When Mg3Hg4Se7 (R3m) (R3m order with 43% unlike pairs) is calculated with B3LYP+SOC, the theoretical electronic band gap is 0.89 eV.
We ran HSE12s on hexagonal lithium peroxide (P63/mmc, hexagonal) (initially P63/mmc) and found that its theoretical electronic band gap is 4.94 eV. In the lab, it shows an optical gap of 3.0 eV (powder, 295 K, UV/Vis diffuse reflectance).
We ran PBEsol on Ag5PO4F2 (Amm2, orthorhombic) and found that its volume per atom is 13.6 A^3/atom.
When Ga3PdY4 (Imm2, orthorhombic) is calculated with HSE06, the average DOS within approximately ±0.2 eV of the Fermi level is 0.498 states/eV per atom.
When cadmium tin phosphide chalcopyrite (under biaxial strain of -2% in the (100) plane) is calculated with PBEsol, the volume per atom is 24.6 A^3/atom.
When Ga4NAs2Bi (R3m, rhombohedral) is calculated with PET-OMat-S (machine-learned potential), the c44 is 17.40 GPa, the Voigt-Reuss-Hill Poisson ratio ν_VRH is 0.357, the aggregate compressional wave velocity VP is 3.611 km/s, the polycrystalline shear wave velocity is 1.704 km/s and the elastic Debye temperature θD is 201.3 K.
When α-PbO2-type SnO2 (Pbcn) is calculated with revPBE0, the theoretical electronic band gap is 3.96 eV. Experiment gives SnO2 (Pbcn) a band gap of 3.74 eV (film, optical transmission).
When ordered Sr0.5Ca1.5Ge3 (Pm, monoclinic) is calculated with HISS, the volume per atom is 28.5 A^3/atom.
When ZnSnCd3Te5 (R3m, rhombohedral) is calculated with PET-OMat-S (machine-learned potential), the lowest Γ-point phonon frequency excluding acoustic modes (imaginary reported as negative) is -32.33 cm-1.
When Nb2CaSrO6 (P4/mmm, tetragonal) is calculated with MACE-MPA-0 (machine-learned potential) (remark: without LO-TO splitting), the top zone-centre optical mode is 619 cm-1.
We ran MS1 on Nb2PtTe6 (C2/m, monoclinic) (remark: doubtful: the k-mesh, or the interpolation on it, may be too coarse) and found that its average DOS within approximately ±0.2 eV of the Fermi level is 0.505 states/eV per atom.
When VGaBa2O6 (Fm-3m, cubic) is calculated with RPA@r2SCAN, the formation enthalpy is -2.70 eV per atom.
We ran PET-OMat-S (machine-learned potential) on Pd2Nb3Ti3 (R32, rhombohedral) and found that its volume per atom is 16.8 A^3/atom.
We ran r2SCAN on MgCd5S6 (C222) and found that its volume per atom is 24.9 A^3/atom.
When CuMn2C (R-3m, rhombohedral) (in the unit cell of Mn2ZnC) is calculated with r2SCAN, the theoretical electronic band gap is 0.00 eV.
We ran r2SCAN on RhSn4 (P3121) (+2% biaxial strain in the (11-20) plane) and found that its (11-20) out-of-plane strain is -1.645 %.